First-principles data

r²SCAN gives monoclinic cobalt metagermanate(001) surface (4.9 Å film) a surface formation energy of 1.06 J/m2. GGA-PBEsol predicts that Sm₂Mo₂C₃(110) surface (C2/m) (9.8 Å film) has a vacuum work function of 2.82 eV. r²SCAN+D4 predicts that antimony at the tellurium position (Sb_{Te}) (site 2 of 2) in Cd₇S₂Se₃Te₂ (Cm) (1 in 6) has a substitutional energy of 1.62 eV. HSE predicts that CaYSe₂ (P4/mmm) has a ΔEf of -2.07 eV/atom. HSE gives sulfur at the nitrogen position (S_{N}) (next to 4 Sc and 1 Y) in YSc₂N₃ (Cmcm) (1 in 18) a computed largest gap near EF of 1.541 eV and a computed energy of the lowest unoccupied state relative to the highest occupied state of 0.000 eV. r²SCAN predicts that a neutral gallium-site vacancy (V_{Ga}) in ScTi₂Ga₄ (I4/mmm) (28-atom cell, from the pure elements) has an E_form of 2.31 eV. PET-OMAD-S (machine-learned potential) predicts that a neutral H interstitial in Pb3Zn2S5 (C2/m) (30-atom cell, from the pure elements) has an E_form of 0.46 eV. r²SCAN+SOC gives Cs₄TlCl₅(110) surface (I4) (15.1 Å film) (remark: doubtful: it includes the strain energy of another functional's geometry) a surface formation energy of 0.17 J/m2. r²SCAN gives the (111) surface of Sc6Sn2N (Fm-3m) (20.5 Å film) a surface formation energy of 1.18 J/m2. r²SCAN predicts that lithium at the copper position (Li_{Cu}) (site 2 of 2) in copper(II) tantalate (Immm) (1 in 4) has an a of 7.429 Å, a lattice parameter b of 7.550 Å, a c of 7.563 Å, an average bond length at the dopant site (4 nearest neighbors) of 2.057 Å and a change in cell volume per atom of -0.281 %. r²SCAN+D4 predicts that Te substituting for Br in Tl2O2ClBr (Pmm2) (1 in 4) has a substitutional energy of 1.85 eV. r²SCAN+D3(BJ)-ATM predicts that a neutral titanium-site vacancy (V_{Ti}) (11-fold site) in Ti₃Bi (C2) (32-atom cell) has a density of states within about 0.4 eV of the Fermi energy of 1.041 states/eV per atom. r²SCAN gives cadmium at the zinc position (Cd_{Zn}) in ZnInGa₃ (P1) (1 in 5) an a of 4.123 Å, a lattice parameter b of 4.129 Å, a c of 6.521 Å, an average bond length at the dopant site (5 nearest neighbors) of 2.772 Å and a change in cell volume per atom of 2.111 %. SevenNet-l3i5 (machine-learned potential) gives Y3Ag2In (P4/mmm) a Voigt–Reuss–Hill shear modulus of 19.56 GPa, an E_Hill of 53.13 GPa, a C11 of 79.90 GPa, a C12 of 51.50 GPa, a C13 of 55.71 GPa and a C33 of 75.53 GPa. r²SCAN gives CuCoSnSe₄ (Imma) a ΔEf of -0.36 eV/atom. GGA-PBEsol gives SrLa2 (I4/mmm) a Debye temperature derived from elastic moduli of 154.6 K. GGA-PBEsol gives the (001) surface of V4Rh4Co (I4/mmm) (7.3 Å film) a density of states within about 0.2 eV of the Fermi energy of 1.365 states/eV per atom. GGA-PBEsol predicts that SrMgZnF₆ (P312) has a mean atomic volume of 13.9 Å3/atom. GGA-PBEsol gives SrTiO3 (R3m) a Voigt–Reuss–Hill shear modulus of 69.24 GPa, an E_Hill of 181.3 GPa, a C11 of 304.1 GPa, a C12 of 107.1 GPa, a C13 of 80.44 GPa and a C33 of 282.3 GPa. Measurements on SrTiO3 (Pm-3m) find a Young's modulus of 285 GPa. Measurements on SrTiO3 (perovskite, Pm-3m) find a shear modulus of 117 GPa (isotropic aggregate). PBEsol+DMFT gives potassium at the lanthanum position (K_{La}) in LiLa₂FeO₆ (R3̄) (1 in 8) (remark: not the ground state) a largest persistent d-electron local moment in the paramagnet of 2.711 μ_B and a largest instantaneous d-electron local moment of 3.012 μ_B. r²SCAN predicts that a neutral beryllium-site vacancy (V_{Be}) in RbBe₂F₅ (C2) (32-atom cell) has a computed energy of the lowest unoccupied state relative to the highest occupied state of 1.860 eV. r²SCAN gives V₅Cr (P6₃/mmc) an a of 4.953 Å, a c of 7.512 Å, a mass per unit volume of 6.382 g/cm³, an average nearest-neighbor distance ⟨dNN⟩ of 2.494 Å and a closest atom–atom distance of 2.375 Å. MACE-MPA-0 (machine-learned potential) predicts that a neutral rhodium-on-zinc antisite defect (Rh_{Zn}) in MgHf₂Rh₄Zn (R3̄m) (32-atom cell, from the pure elements) has an E_form of 1.19 eV. r²SCAN predicts that Ti₄InN₂S (P6̄m2) has an a of 3.133 Å and a c of 12.47 Å. PBEsol+SOC gives IrRhCoAl₃(110) surface (P4mm) (4.2 Å film) (remark: doubtful: it includes the strain energy of another functional's geometry) a surface formation energy of 2.38 J/m2. HISS predicts that CsCaHF₂ (P4/mmm) has a C44 of 22.69 GPa, a Poisson's ratio (Hill) of 0.231, a polycrystalline longitudinal sound velocity of 4.536 km s⁻¹, a transverse elastic wave velocity in the polycrystal of 2.684 km s⁻¹ and a Debye temperature derived from elastic moduli of 333.2 K. PET-OMat-S (machine-learned potential) predicts that ZrZnGa₂ (P4/mmm) has a C44 of 51.78 GPa, a Poisson's ratio (Hill) of 0.263, a polycrystalline longitudinal sound velocity of 4.856 km s⁻¹, a transverse elastic wave velocity in the polycrystal of 2.754 km s⁻¹ and a Debye temperature derived from elastic moduli of 355.0 K. r²SCAN+SOC gives Hf₅N₄(001) surface (I4/m) (9.1 Å film) a density of states within about 0.2 eV of the Fermi energy of 0.385 states/eV per atom. DFT-LDA predicts that Pu₂Pd₂In(100) surface (P4/mbm) (3.7 Å film) (remark: not the ground state) has a vacuum work function of 3.28 eV. r²SCAN gives Y₈Ni (P6̄2m) (remark: doubtful: it includes the strain energy of another functional's geometry) a ΔEf of -0.06 eV/atom. DFT-LDA gives In₄AlSb₅(100) surface (I4̄m2) (6.9 Å film) (remark: doubtful: it includes the strain energy of another functional's geometry) a surface formation energy of 0.57 J/m2. HISS gives hafnium at the calcium position (Hf_{Ca}) (7-fold site) in calcium digermanide (P3̄m1) (1 in 12) a density of states within about 0.4 eV of the Fermi energy of 0.225 states/eV per atom.